First-principles data

At the r2SCAN level, InTiTaO6 [P4_2nm, no. 102] shows a volumetric mass density of 6.98 g cm⁻³ and a cohesive energy per atom of 6.38 eV atom⁻¹.
At the a learned potential, harmonic, on a structure that the potential relaxed and DFT didn't level, Li2NiSi [F-43m, no. 216] (element: Si) shows a wavenumber of the lowest-lying q = 0 optical phonon computed with an ML potential (negative for an unstable mode) of 227 1/cm, a ML-potential frequency of the top Gamma-point phonon excluding the LO shift of 504 1/cm, a lowest phonon frequency at cell-doubling wavevectors from a machine-learning potential (negative if imaginary) of 129 1/cm, a MLIP minimum phonon frequency ω_min (negative if imaginary, otherwise 0) of 0 1/cm, a highest phonon wavenumber calculated with a machine-learning force field of 520 1/cm and a first moment of the normalised phonon DOS from a machine-learned potential of 307 1/cm.
According to HSE06, NaAsSe2 [C2/c, no. 15] has a calculated direct gap E_g^dir of 1.78 eV. As measured, NaAsSe2 (Pc) has an optical gap of 1.87 eV (roughly, from a Tauc plot that assumes a direct gap, at room temperature, by diffuse reflectance, on a powder).
According to r2SCAN+rVV10, HgBi [R-3m] has a cell volume per atom of 27.1 Å^3/atom.
At the r2SCAN+rVV10 level, CaNi4As2 [P42/mnm] shows an E_form of -0.54 eV atom⁻¹.
According to r2SCAN, VMo2Re [Fm-3m] has a volumetric mass density of 12.04 g cm⁻³, an energy relative to competing phases of 58 meV/atom, a cohesive energy per atom of 6.03 eV atom⁻¹ and a DOS(E_F) of 0.60 per eV per atom.
At the r2SCAN level, LaCuIn [P-62m, no. 189] shows a volumetric mass density of 7.47 g cm⁻³, an energy relative to competing phases of -7 meV/atom, a cohesive energy per atom of 3.87 eV atom⁻¹ and a DOS(E_F) of 0.55 per eV per atom.
According to r2SCAN, Ca2PbH2 [I4/mmm, no. 139] has a volumetric mass density of 4.93 g cm⁻³, an energy relative to competing phases of -40 meV/atom, a cohesive energy per atom of 3.04 eV atom⁻¹ and a DOS(E_F) of 0.11 per eV per atom.
According to DD-r2SCANH with spin-orbit coupling, beta-Ag2CdI4 [I-42m, no. 121] has a calculated energy gap of 3.30 eV.
At the r2SCAN, from the optical spectrum level, YSbTe [P4/nmm, no. 129] shows a Drude plasma frequency of 4.12 eV.
At the r2SCAN level, Na2CdO2 [I4/mmm, no. 139] shows a volumetric mass density of 4.18 g cm⁻³, an energy relative to competing phases of 75 meV/atom and a cohesive energy per atom of 3.06 eV atom⁻¹.
At the r2SCAN level, Y3GePo2 [P-3m1] shows a plasma energy ħω_p (r2SCAN) of 3.56 eV, a r2SCAN resistivity of a square wire of width 8 nm at 300 K of 71.5 micro-ohm cm, a Ziman resistivity ρ_e-ph at T = 77 K (r²SCAN) of 7.65 micro-ohm cm, a r2SCAN phonon-limited TCR at 300 K of 0.35 % per K, a Drude mean free time of electrons at 300 K from the r2SCAN functional of 10.2 fs and a r2SCAN electrical resistivity anisotropy ratio (max/min) of 1.03.
At the r2SCAN level, YInO3 [Pnma, no. 62] shows an E_form of -2.82 eV atom⁻¹.
At the r2SCAN level, AgSr2BiS4 [Cmmm, no. 65] shows an E_form of -1.36 eV atom⁻¹.
At the r2SCAN level, YF3 [P-3m1, no. 164] shows a magnetic moment per atom of 0.00 μ_B/atom.
According to HSE06+D3, ordered Hg0.5Zn0.5I2 [P2_1/m, no. 11] has a calculated direct gap E_g^dir of 2.49 eV, a calculated electronic band gap E_g with SOC included of 2.16 eV, a volumetric mass density of 5.84 g cm⁻³ and an energy relative to competing phases of 3 meV/atom.